[r2SCAN meta-GGA] monoclinic NbAlN2Br2 (space group Pm, no. 6): calculated smallest direct gap = 2.280 eV
[HSE06@PBE] scheelite SrWO4 (space group I41/a): calculated smallest direct gap = 6.348 eV
[DFT (PBEsol)] (10-10) trigonal GaSc2N3 surface (space group P-3m1, no. 164), 10.8 Å thick: calculated smallest direct gap = 1.289 eV
[TPSS] (010) orthorhombic Al3P2As surface (space group Imm2, no. 44), 5.9 Å thick: calculated smallest direct gap = 0.649 eV
[GLLB-SC] (10-10) wurtzite indium(III) phosphide surface, 14.5 Å thick: calculated smallest direct gap = 1.734 eV [experimental value: InP (P63mc): band gap = 1.42 eV (nanostructure, 300 K, photoluminescence)]
[HSE06@PBE] tetragonal SrHBr (strontium hydride bromide) (space group P4/nmm, no. 129), (100) slab, 10.5 Å thick: calculated smallest direct gap = 4.678 eV
[r2SCAN meta-GGA] monoclinic ZnSnO3 (zinc tin trioxide) (space group C2/m, no. 12): calculated smallest direct gap = 1.316 eV [experimental value: ZnSnO3 (R-3): optical gap = 3.7 eV (at an unstated temperature, by optical absorption)]
[HSE06@PBE] (11-20) trigonal ZnCdMgO3 surface (space group P3m1, no. 156), 6.7 Å thick: calculated smallest direct gap = 2.786 eV
[HSE06 hybrid DFT] orthorhombic Si3Ge2Sn (space group Imm2, no. 44): calculated smallest direct gap = 0.844 eV
[HSE06 hybrid DFT] (110) tetragonal CaSrPCl surface (space group P4/mmm, no. 123), 9.1 Å thick: calculated smallest direct gap = 1.645 eV
[rev-vdW-DF2] beta-gallium(II) selenide (space group P63/mmc, no. 194), 2D sheet, 1L: calculated smallest direct gap = 2.071 eV [experimental value: bulk GaSe (P63/mmc): smallest direct gap = 1.97 eV (powder, diffuse reflectance)]
[DFT (PBEsol)] (100) monoclinic AlGaS3 surface (space group C2/m, no. 12), 22.7 Å thick: calculated smallest direct gap = 0.787 eV